Formula  Symmetry  Case  Functional  Remark  Result  observed
Sr4Sn12GeO15  P3  -  HSE  -  computed VBM–CBM gap 0.00 eV  -
ordered Ba0.5Sr2.5Al10Si2  P4/mmm  (001)-oriented surface  r²SCAN  -  vacuum work function 1.85 eV  -
orthorhombic-I ZrO2  -  -  r²SCAN  -  average volume per atom 11.3 Å^3/atom  ZrO2 (P21/c): volume = 11.70 Å³/atom (diffraction)
As1 La1 Pt1  P63/mmc  -  r²SCAN  -  total magnetic moment per atom 0.00 μB per atom  -
Zr6ON2  Pnnm  (112) surface  r²SCAN  -  vacuum work function 3.37 eV  -
Bi2 O4 Zn1  P42/mbc  -  HSE  -  computed VBM–CBM gap 3.58 eV  -
C1 Hf2 N4  P-3m1  (10-11)-oriented surface  r2SCAN+rVV10  -  semilocal IP 5.79 eV; electron affinity χ from a semilocal functional 2.97 eV  -
Ca5 Ga2 H1 I1  I4/mcm  -  GGA-PBEsol  -  formation energy -0.60 eV atom⁻¹  -
Sn2TeI2  Pnma  interstitial H  r2SCAN+rVV10, against HSE06's band edges  -  deepest defect level measured from the nearest band edge 0.53 eV; position of the defect's donor level below E_CBM 1.11 eV; defect acceptor level above the valence band edge 0.53 eV; formation energy of interstitial H⁺ with the Fermi level at the valence band maximum 0.99 eV  -
HfTaRu2  Fm-3m  (110) surface  r²SCAN  -  vacuum work function 4.50 eV  -
Bi2 O1 Sr3  Pbam  -  r²SCAN  -  average volume per atom 31.0 Å^3/atom  -
Y5Si4  Pnma  (100) surface  DFT-LDA  -  E_surf 1.29 J/m²  -
Hf6 N1 Zn6  Fd-3m  (111)-oriented surface  r²SCAN  on the second side of (111), next to Hf  r2SCAN E_act for H2_ads dissociation 0.02 eV; r2SCAN transition-state energy for H2 dissociation -0.41 eV  -
Hf7 O16 Pd1  P1  -  HSE  -  computed VBM–CBM gap 3.21 eV  -
Al4 K1 N3 O2  P-4m2  -  HSE  -  computed Eg (direct) 5.24 eV  -
Hg1 O6 Sb2  P-31m  (0001)-oriented surface  r2SCAN+rVV10  -  semilocal IP 7.52 eV; electron affinity χ from a semilocal functional 6.35 eV  -
Al4 Mg1 Pt3  R-3m  (10-14)-oriented surface  r²SCAN  -  E_surf 1.16 J/m²  -
Cd2 Cl6 Ru1  C2/m  -  r²SCAN  -  average volume per atom 24.4 Å^3/atom  -
Cr1 O6 Sr4  R-3c  -  r²SCAN  the magnetic order is undecided  maximum local moment m_max 1.68 Bohr magnetons; saturation magnetization 0.15 T; energy of the lowest non-ferromagnetic order relative to the ferromagnetic state 0.6 meV per magnetic atom  -
α-LiAlO2  R-3m  -  r²SCAN  -  formation energy -2.95 eV atom⁻¹  LiAlO2 (phase not stated): formation enthalpy = -284.5 kcal/mol
As2 Zr1  P4/nmm  (001)-oriented surface  r²SCAN  -  CO adsorption energy using the regularized-restored SCAN (r²SCAN) functional -0.62 eV  -
In3 K3 Rh9 Sn8  Pmm2  -  r2SCAN+rVV10  -  theoretical density 7.17 g/cm^3; formation energy with respect to competing phases 110 meV atom⁻¹; atomization energy per atom 4.31 eV atom⁻¹; electronic density of states at the Fermi level N(EF) 0.53 per eV per atom  -
Ba1 Ge1 Li2 S4  I-42m  -  PBE0  -  computed VBM–CBM gap 3.96 eV  band gap = 3.66 eV (tetragonal)
Gd15 O24 Pb1  R-3  -  r²SCAN  -  theoretical density 7.74 g/cm^3; formation energy with respect to competing phases 14 meV atom⁻¹; atomization energy per atom 6.83 eV atom⁻¹  -